Computed values

Formula, Symmetry, System, Functional, Remark, V/N [Å³ per atom], experiment
Cd2Sb4SiSn, I-4, -, SevenNet-l3i5 (machine-learned potential), -, 34, -
CuHfInPd, F-43m, -, DFT-PBEsol, -, 16, -
Cd3HgSSe2Te, Cm, -, Stillinger-Weber (force field), -, 28, -
LaPSeSr, R3m, -, DFT-PBEsol, -, 28, -
Ge3Si, R-3m, -, MACE-MPA-0 (machine-learned potential), -, 23, -
C3Ta4V2, P3m1, -, r²SCAN+SOC, -, 13, -
AgBrCl2Pb, Pm, -, HSEsol, -, 33, -
BeHgS3Te2Zn3, Cm, -, DFT-HSE06, -, 23, -
CaCdS4Zn2, Amm2, -, vdW-DF2, -, 26, -
Mg2ZnS3, Cc, -, r²SCAN+D3(BJ), -, 21, -
lithium niobate-type MgO3Ti, -, -, DFT-r2SCAN, -, 10, MgO3Ti (R-3): volume 10.26 Å³/atom (diffraction)
HgMg6S6Se, R3m, -, DFT-HSE06, -, 24, -
TiZn, Cmmm, -, TM, -, 15, -
Ca3InO, Pm-3m, at 4 GPa, DFT-PBEsol, -, 21, -
AlLuMgY, F-43m, -, N12-SX, -, 24, -
Al2As5Ga4P, Cm, -, DFT-r2SCAN, -, 22, -
WRu2Zn, Fm-3m, at 7.5 GPa, DFT-PBEsol, -, 14, -
cubic O3Re, -, at 6 GPa, PET-OMAD-S (machine-learned potential), -, 13, O3Re (Pm-3m) at ambient pressure: volume 13.02 Å³/atom (diffraction)
Cd2MgSe4Zn, Pm, at 1 GPa, PET-MAD-S 1.6 (machine-learned potential), -, 26, -
Ta2WCN2, Pm, -, MS-PBEl, -, 11, -
AgCaGaMg, F-43m, -, DFT-PBEsol, -, 21, -
Cl5F3Ni2, Cm, -, DFT-r2SCAN, not the ground state; doubtful, 22, -
InNi5Te, P4/mmm, -, OFR2, -, 14, -
CuAlTe2, I-42d, -1.6% biaxial strain in the (001) plane, DFT-HSE06, -, 27, -
TaW4, R-3m, -1% biaxial strain in the (11-20) plane, EAM (force field), -, 16, -
AuCaLaZn, F-43m, -, SCAN, -, 25, -
Ga2AlPAs2, I-4m2, at 0.5 GPa, PET-OMat-S (machine-learned potential), -, 23, -
AlCl6Os, R-3m, -, r²SCAN+rVV10, not the ground state, 30, -
Ir2PdY3, P4/mmm, -, BLYP, -, 22, -
Al3InN4, R3m, +2.4% biaxial strain in the (0001) plane, DFT-r2SCAN, -, 12, -
Pt3V2Zn, P4/mmm, +0.75% uniaxial strain along [001], r²SCAN+SOC, -, 14, -
GeSi5, I-4m2, -2% uniaxial strain along [110], Tersoff (force field), -, 20, -